DFT results

At the r2SCAN+rVV10 level, the KInSe2(101) surface [I-42d] shows a surface energy γ of 0.43 J/m^2.
At the DFT-r2SCAN level, MnAl4 [I4/m] shows a calculated energy gap of 0.00 eV.
According to diffusion Monte Carlo on cohesion (with LDA's fixed nodes, against r2SCAN+rVV10), CsPOS2 [Immm] has a DMC correction to the cohesive energy of -0.13 eV per atom.
At the DFT-r2SCAN level, Sr9Cu2Zn4O14 [C2/m] shows a r2SCAN electronic dielectric constant of 3.91.
At the derived from diffusion Monte Carlo on cohesion (with LDA's fixed nodes) and from the RPA on formation and cohesion (on r2SCAN's orbitals) level, MgBeSi2P4 [I-4] shows a RPA underestimation of the cohesive energy of 0.09 eV per atom.
At the DFT-HSE06 level, zincblende aluminum arsenide shows a calculated energy gap of 2.10 eV. Measurements on it find a band gap of 2.2 eV (zinc blende, 300 K).
At the DFT-HSE06 level, 2H-molybdenum diselenide shows a calculated E_g (direct) of 1.82 eV. Experimentally, MoSe2 (P63/mmc) has a smallest direct gap of 1.54 eV (spectroscopic ellipsometry).
At the DFT-r2SCAN level, Pr2CoC [Cmcm] (remark: 4f moments left out; the magnetic order is undecided) shows a net magnetic moment μ of 0.22 μ_B/atom.